Calculated properties

## orthorhombic Zn2Rh3Nb (space group #65)
r²SCAN results
volume: 14.2 A^3/atom

## Cr2Rh3Pt4 (space group C2/m)
r²SCAN results
volume: 14.3 A^3/atom

## monoclinic Sn3ZrNa2Se6 (space group #12)
r²SCAN+rVV10 results
volume: 25.6 A^3/atom

## orthorhombic Am2LiO3 (space group #71)
r²SCAN results
volume: 13.4 A^3/atom

## orthorhombic CoHo5Sb2 (space group #62)
r²SCAN+rVV10 results
volume: 25.3 A^3/atom

## hexagonal Al3FeHf3Si2 (space group #189)
r²SCAN results
volume: 16.0 A^3/atom

## tetragonal Pd6MgSc (space group #123)
r²SCAN results
volume: 15.5 A^3/atom

## C3H9ClOPdS (space group P21/c)
r²SCAN+rVV10 results
volume: 10.4 A^3/atom
experiment: volume 10.75 Å³/atom (100 K, diffraction)

## hexagonal NdCl3O12 (space group #176)
r²SCAN results
volume: 13.8 A^3/atom
experiment: volume 13.78 Å³/atom (diffraction)

## tetragonal RuKRb2OF5 (space group #107)
r²SCAN results
volume: 17.8 A^3/atom

## BaSr2Ag2 (space group P21/m)
r²SCAN results
volume: 38.7 A^3/atom

## cubic Au3BaAs3 (space group #223)
r²SCAN+rVV10 results
volume: 25.4 A^3/atom

## triclinic CsGeTaSe5 (space group #2)
r²SCAN+rVV10 results
volume: 28.9 A^3/atom

## monoclinic ZnCuCa (space group #12)
r²SCAN results
volume: 19.4 A^3/atom

## tetragonal Rh2YLa2 (space group #127)
r²SCAN results
volume: 25.2 A^3/atom

## monoclinic In6AgSr2 (space group #12)
r²SCAN results
volume: 27.5 A^3/atom